According to DFT-LDA, CoGeTe2 (C2/m) has a calculated band gap of 0.0 eV.
At the GGA-PBEsol level, ordered Hf0.6Ti0.4O2 (I4/mmm) shows a calculated band gap of 1.4 eV.
At the PET-OMat-S (machine-learned potential) level, ZrGe2O6 (C222) shows a frequency of the lowest Γ-point optical mode (negative values denote imaginary frequencies) of -91.94 1/cm.
As measured, Ga2Cu (P4/mmm) has a volume of 15.59 Å³/atom (diffraction). According to GGA-PBE, Ga2Cu (P4/mmm) has a V/N of 17 Å³/atom.
According to BLYP, YScAlN3 (Imm2) (under 8 GPa pressure) (remark: doubtful) has a conduction-band effective mass of 0.33 m_e.
According to WC, Ce2AuO4 (I4/mmm) has a net magnetization of 0.2 μB per atom.
According to GGA-PBEsol, TiNiGe2 (Pmn2_1) (-2.25% uniaxial strain parallel to [100]) has a longest Ti–X distance (X = first-shell neighbor) of 2.644 Å and a mean transverse strain ε_trans of 1.065 %.
At the r²SCAN level, BaSrTi2O6 (P4/mmm) shows a conduction-band effective mass of 0.60 m_e.
As measured, unstrained Cs6OCl4 (R-3c) has a volume of 38.18 Å³/atom (diffraction). According to GGA-PBE, Cs6OCl4 (R-3c) ((0001) biaxial strain, ε = +2%) has a V/N of 42 Å³/atom.
According to HSE, an isolated sheet of cadmium diiodide (CdI2) (+1.5% equibiaxial in-plane strain) has a calculated minimum direct band gap of 3.753 eV.
At the DFT-LDA level, a sheet of NbReS4 shows a calculated band gap of 1.2 eV.
At the GGA-PBEsol level, Cs2HgTe2 (Pbam) shows a V/N of 47 Å³/atom.
According to PET-OMat-S (machine-learned potential), CdHgZnTe3 (P3m1) has a V/N of 34 Å³/atom.
In the lab, ZnPtF6 (R-3) shows a = 4.98, c = 13.82 Å (diffraction) and a density of 6.31 g/cm³ (LiSbF6 type, powder). According to GGA-PBE, ZnPtF6 (R-3) has a lattice parameter a of 5.145 Å, a lattice constant c of 13.88 Å, a density of 5.863 g cm⁻³ and an average nearest-neighbor distance ⟨dNN⟩ of 1.979 Å.
At the GGA-PBEsol level, scandium monophosphide (ScP) (P6_3/mmc) shows a frequency of the lowest Γ-point optical mode (negative values denote imaginary frequencies) of 112.2 1/cm.
According to MACE-MPA-0+D3(BJ) (machine-learned potential), Ba2SrTi3O9 (Cm) has a ΔEf of -3.3 eV atom⁻¹.
According to PET-OMat-S (machine-learned potential), TaSiGe2 (P-4m2) has a V/N of 23 Å³/atom.
At the GGA-PBEsol level, InGa3Al3P7 (Cm) shows a lattice parameter a of 12.92 Å, a length of lattice vector b of 3.897 Å, a lattice constant c of 11.71 Å, a density of 3.521 g cm⁻³, an average nearest-neighbor distance ⟨dNN⟩ of 2.369 Å and a lattice angle β of the conventional cell of 95.78 deg.
At the HSEsol level, an isolated sheet of HfSnS2Se2 (remark: doubtful) shows a VBM depth below vacuum of 6.4 eV.
According to PET-OMAD-S (machine-learned potential), ZnPb2 (I4/mcm) has a C44 of 15.77 GPa.
According to DFT-LDA, Mo3InSe3 (P63/m) has a frequency of the lowest Γ-point optical mode (negative values denote imaginary frequencies) of 41.17 1/cm.
At the r²SCAN level, VN (P63/mmc) (-1% biaxial strain in the (0001) plane) shows a strain perpendicular to the (0001) plane of 0.469 %.
At the GGA-PBEsol level, Pb4PtO6 (R-3c) shows a frequency of the lowest Γ-point optical mode (negative values denote imaginary frequencies) of -44.48 1/cm.
At the GGA-PBE level, PdMg3 (Pm-3m) shows a ΔEf of -0.4 eV atom⁻¹.
Measurements on BaSi (Cmcm) find a formation enthalpy of -100.2 kJ/mol (powder, Knudsen effusion vapour pressures). According to GGA-PBEsol, barium monosilicide (BaSi) (Cmcm) has a ΔEf of -0.5 eV atom⁻¹.
According to DFT-LDA, TaMoN2I2 (P-6m2) (remark: doubtful: it includes the strain energy of another functional's geometry) has a ΔEf of -0.1 eV atom⁻¹.
According to GFN1-xTB (tight binding), ordered AlP0.2As0.8 (I-4) (-4.5% biaxial strain parallel to (001), zero out-of-plane strain) (remark: without LO-TO splitting) has a highest phonon wavenumber at q = 0 (without LO–TO splitting) of 481 1/cm.
When Mg0.2Zn0.8O (wurtzite, P63mc) is measured, the band gap is 3.58 eV (film, 300 K, UV-Vis transmittance and reflectance). According to r²SCAN0, ordered Mg0.2Zn0.8O (C2/m) ((001) biaxial strain, ε = -1%) has a calculated band gap of 4.4 eV.
Experiment gives KNb4O5F (P4/mmm) a volume of 13.15 Å³/atom (diffraction). According to PET-OMat-S (machine-learned potential), KNb4O5F (P4/mmm) has a V/N of 14 Å³/atom.
According to DFT-LDA, ordered PbS0.5Se0.5 (P4/nmm) (remark: doubtful: it includes the strain energy of another functional's geometry) has a ΔEf of -0.6 eV atom⁻¹.
At the SevenNet-0 (machine-learned potential) level, Zn2Au2O5 (P-3m1) (remark: doubtful: it includes the strain energy of another functional's geometry) shows a ΔEf of -0.4 eV atom⁻¹.
According to DFT-LDA, a sheet of BiSbS3 (+1.5% uniaxial strain in its plane, at right angles to a shortest lattice vector, other dimensions held) (remark: doubtful) has a VBM depth below vacuum of 6.0 eV.